{"compound": "Zr2Ni2P3", "space_group": "P-1, triclinic", "system": "Pt on the Ni site (site 1 of 2), 1 in every 8 substituted", "method": "r2SCAN meta-GGA", "lattice constant a [Å]": 3.674, "b-axis lattice constant [Å]": 7.017, "lattice constant c [Å]": 8.853, "mean dopant-site bond length (CN = 4) [Å]": 2.346, "relative change in volume per atom [%]": 1.614}
{"compound": "La3TiBi5", "space_group": "P63/mcm, hexagonal", "system": "K on the La site, 1 in every 12 substituted", "method": "r2SCAN meta-GGA", "lattice constant a [Å]": 9.804, "lattice constant c [Å]": 6.533, "mean dopant-site bond length (CN = 13) [Å]": 3.661, "relative change in volume per atom [%]": 0.433}
{"compound": "TaS2", "space_group": "R-3m, rhombohedral", "method": "r2SCAN+D3(BJ)", "lattice constant a [Å]": 3.360, "lattice constant c [Å]": 18.21, "density [g/cm3]": 6.857, "mean nearest-neighbor separation [Å]": 2.464, "mean S–neighbor distance (3 nearest neighbors) [Å]": 2.464, "experiment": "TaS2 (phase not stated): density = 6.9 g/cm³"}
{"compound": "ScHf2ZrN4", "space_group": "P2/m, monoclinic", "method": "r2SCAN meta-GGA", "lattice constant a [Å]": 5.551, "b-axis lattice constant [Å]": 3.201, "lattice constant c [Å]": 5.556}
{"compound": "Na2ZnGe2Se6", "space_group": "Fmmm, orthorhombic", "system": "P on the Se site (2-fold site), 1 in every 24 substituted", "method": "HSE06 hybrid DFT", "lattice constant a [Å]": 11.21, "b-axis lattice constant [Å]": 11.20, "lattice constant c [Å]": 18.94, "mean dopant-site bond length (CN = 2) [Å]": 2.338, "relative change in volume per atom [%]": -0.047}
{"compound": "Heusler NbCo2Al", "space_group": "Fm-3m", "system": "Cd substituting for Co, 12.5% Cd", "method": "GGA-PBEsol", "lattice constant a [Å]": 5.985, "mean dopant-site bond length (CN = 8) [Å]": 2.674, "relative change in volume per atom [%]": 4.909}
{"compound": "TaTe4", "space_group": "P4/mcc", "method": "r2SCAN meta-GGA", "lattice constant a [Å]": 6.618, "lattice constant c [Å]": 6.918, "density [g/cm3]": 7.578, "mean nearest-neighbor separation [Å]": 2.892, "mean Ta–neighbor distance (8 nearest neighbors) [Å]": 2.892, "experiment": "a = 6.51, c = 6.81 Å (powder X-ray diffraction)"}
{"compound": "WAlO4", "space_group": "C2/m, monoclinic", "system": "Se on the O site (site 3 of 3), 1 in every 24 substituted", "method": "HSE06 hybrid DFT", "lattice constant a [Å]": 9.233, "b-axis lattice constant [Å]": 5.798, "lattice constant c [Å]": 4.616, "mean dopant-site bond length (CN = 3) [Å]": 2.265, "relative change in volume per atom [%]": 4.658}
{"compound": "theta-Al2O3", "system": "Mg on the Al site (6-fold site), 1 in every 12 substituted", "method": "r2SCAN meta-GGA", "lattice constant a [Å]": 11.89, "b-axis lattice constant [Å]": 2.933, "lattice constant c [Å]": 5.629, "mean dopant-site bond length (CN = 6) [Å]": 2.051, "relative change in volume per atom [%]": 1.941}
{"compound": "PbSnSTe", "space_group": "P-1, triclinic", "system": "I on the Te site (next to 4 Pb and 2 Sn), 1 in every 8 substituted", "method": "GGA-PBEsol", "lattice constant a [Å]": 4.323, "b-axis lattice constant [Å]": 7.474, "lattice constant c [Å]": 7.490, "mean dopant-site bond length (CN = 6) [Å]": 3.321, "relative change in volume per atom [%]": 1.119}
{"compound": "Hf2Zr2Al3", "space_group": "P6/mmm, hexagonal", "system": "Ti on the Zr site, 1 in every 12 substituted", "method": "r2SCAN meta-GGA", "lattice constant a [Å]": 5.366, "lattice constant c [Å]": 5.411, "mean dopant-site bond length (CN = 15) [Å]": 3.191, "relative change in volume per atom [%]": -0.627}
{"compound": "In3GaAs4", "space_group": "Amm2, orthorhombic", "system": "S on the As site (site 4 of 5), 1 in every 16 substituted", "method": "r2SCAN meta-GGA", "lattice constant a [Å]": 4.251, "b-axis lattice constant [Å]": 16.98, "lattice constant c [Å]": 12.02, "mean dopant-site bond length (CN = 4) [Å]": 2.658, "relative change in volume per atom [%]": 0.555}
{"compound": "MgTiAuAg", "space_group": "F-43m", "method": "r2SCAN meta-GGA", "lattice constant a [Å]": 6.497, "density [g/cm3]": 9.129, "mean nearest-neighbor separation [Å]": 2.813, "smallest interatomic separation [Å]": 2.813}
{"compound": "ScAu2Si", "space_group": "Cmcm", "method": "r2SCAN meta-GGA", "lattice constant a [Å]": 4.011, "b-axis lattice constant [Å]": 10.02, "lattice constant c [Å]": 6.974, "density [g/cm3]": 11.07, "mean nearest-neighbor separation [Å]": 2.611, "smallest interatomic separation [Å]": 2.531}
{"compound": "chalcopyrite MgSiP2", "space_group": "I-42d", "system": "Ti substituting for Mg, 1 in 8", "method": "HSE06 hybrid DFT", "lattice constant a [Å]": 5.720, "lattice constant c [Å]": 10.17, "mean dopant-site bond length (CN = 4) [Å]": 2.526, "relative change in volume per atom [%]": 0.035}
{"compound": "Zr2AuZn", "space_group": "I4/mmm, tetragonal", "system": "Mg on the Zn site, 1 in every 8 substituted", "method": "r2SCAN meta-GGA", "lattice constant a [Å]": 4.281, "lattice constant c [Å]": 8.317, "mean dopant-site bond length (CN = 12) [Å]": 3.036, "relative change in volume per atom [%]": 0.918}